Computed values

Cd₅S₄Se in R3m, under an applied pressure of 2 GPa / Stillinger-Weber (force field) / mean atomic volume: 24.6 Å³ per atom
Zn₂HgS₃ in R3m / r2SCAN / direction-averaged hole mass mh (harmonic mean): 0.415 mₑ
Sr3PbS4 in P4/mmm / SevenNet-0 (machine-learned potential) / formation energy from the elements: -1.75 eV/atom
RbSrCaO6I in R3 / r²SCAN+D4 / mean atomic volume: 16.0 Å³ per atom
K2Li2ZrTe4 in C222 / r2SCAN / unit cell dimension a: 6.579 Å / cell parameter along the b axis: 14.55 Å / c-axis length: 6.566 Å / density: 3.666 g/cm³ / mean nearest-neighbor separation: 2.993 Å
Al₄HgSb₄S in R3m / PBEsol / lowest ω_opt(Γ) (< 0 if imaginary): 22.84 1/cm
AlTaTi in P6₃/mmc / LDA / mean atomic volume: 15.8 Å³ per atom
BeZn2O3 in Imm2 / PET-OMat-S (machine-learned potential) (remark: without LO-TO splitting) / ω_max(Γ): 726 1/cm
B1 ZrC, +3% biaxial strain parallel to (110) / r2SCAN (remark: without LO-TO splitting) / ω_max(Γ): 401 1/cm [experiment: unstrained ZrC (Fm-3m): zone-centre TO phonon 13 THz (zone-centre optical mode, TO and LO not distinguished)]
CrB-type VB in Cmcm, under biaxial strain of +2.4% in the (100) plane, other dimensions fixed / r2SCAN (remark: without LO-TO splitting) / ω_max(Γ): 722 1/cm
Hg3S2Se in P63mc / BEEF-vdW / formation energy from the elements: -0.06 eV/atom
PtPd₅ in Cmmm / PBEsol / Debye temperature (elastic): 283.4 K
SbNO in P3₂ / r²SCAN+D3(BJ) / computed minimum direct band gap: 1.620 eV
BaCa3Se4 in Pm-3m / TPSSh / computed band gap: 2.66 eV
AgCuBi2S2Te2 in C2 / optPBE-vdW / formation energy from the elements: -0.15 eV/atom
Ru₂SrO₆ in P-31m / PET-MAD-S 1.6+D3(BJ) (machine-learned potential) / lowest ω_opt(Γ) (< 0 if imaginary): 110.3 1/cm
GaZn₂Nb in P4/mmm / BEEF-vdW / formation energy from the elements: -0.24 eV/atom
Ag₄OSe in P4mm / r²SCAN+D3(BJ) (remark: doubtful: it relaxed to a cell whose proportions differ from the given one's by over 8%; without LO-TO splitting) / ω_max(Γ): 408 1/cm
HgZnSe2 in Pmc21 / LDA / G_Hill: 20.41 GPa / VRH Young's modulus: 55.25 GPa / isotropic Poisson ratio (VRH): 0.353 / polycrystalline longitudinal sound velocity: 3.555 km s⁻¹ / polycrystalline shear wave velocity: 1.694 km s⁻¹ / Debye temperature (elastic): 194.7 K
NiAlF6 in C2/m / LDA / max. atomic spin moment ms: 0.786 μ_B
AlB2-type TiB2 in P6/mmm, -1.5% uniaxial strain along [11-20] / HSE06 (remark: without LO-TO splitting) / ω_max(Γ): 966 1/cm
Sc₂SiGeO₇ in Cm, -2.25% biaxial strain parallel to (001) / HSE06 / computed minimum direct band gap: 6.740 eV
Hf4SiP in I422 / v2-sregTM / computed band gap: 0.00 eV
CsZnBiF6 in P312 / HSE06 / mean atomic volume: 21.4 Å³ per atom
PtPd₂Ta in P4/mmm, cell parameters taken from VPd₂Pt / HISS / computed band gap: 0.00 eV
TaGe₂ in Fddd / LDA / mean atomic volume: 15.6 Å³ per atom [experiment: TaGe2 (P6222): volume 15.79 Å³/atom (diffraction)]
GaNb₂Hf₂ in I4/mmm / r2SCAN / DOS near EF (about ±0.2 eV): 0.851 states/eV per atom / isotropically averaged Drude plasma energy: 5.111 eV / Drude plasma frequency for light polarized in the basal plane: 5.775 eV / free-carrier plasma energy in the c direction: 3.416 eV / ρ0λ averaged over transport directions: 9.034 10⁻¹⁶ Ω m² / basal-plane ρλ: 7.153 10⁻¹⁶ Ω m²
Mg₂BaSb₂ in I4/mmm / r2SCAN / mean atomic volume: 31.0 Å³ per atom [experiment: Mg2BaSb2 (P-3m1): volume 31.92 Å³/atom (diffraction)]
ScLuB₂O₆ in R-3 / WC / computed band gap: 4.41 eV
Al₉TaTi₂ in Fmmm / r2SCAN / computed band gap: 0.00 eV
WTaAs₂ in Imm2 / LDA / mean atomic volume: 16.1 Å³ per atom
AgCuTe₄O₁₀ in P-1 / HISS / computed minimum direct band gap: 2.182 eV / max. atomic spin moment ms: 0.788 μ_B